Simulation summary

At the r2SCAN+rVV10 level, CsZnIn2Cl5 [I4/mcm] shows a volume of 28.6 Å³/atom.
According to r²SCAN, SnRh5Mg2Si2 [P4/mbm] has a volume of 15.3 Å³/atom.
According to r²SCAN, Pt4Ir2Rh3 [C2/m] has a volume of 14.5 Å³/atom.
At the r²SCAN level, ordered BaIn0.5Ga1.5Ge2 [P-4m2] shows a volume of 24.0 Å³/atom.
At the r2SCAN+rVV10 level, CsKCa2Sb2 [P4mm] shows a volume of 40.7 Å³/atom.
At the r²SCAN level, NiFe2Cr [Cmm2] shows a volume of 11.3 Å³/atom.
According to r²SCAN, Fe3Y2Si5 [P4/mnc] has a volume of 14.6 Å³/atom.
According to r2SCAN+rVV10, C6H8N2O [P21/c] has a volume of 8.7 Å³/atom. In experiments on it, the volume is 9.36 Å³/atom (297 K, diffraction).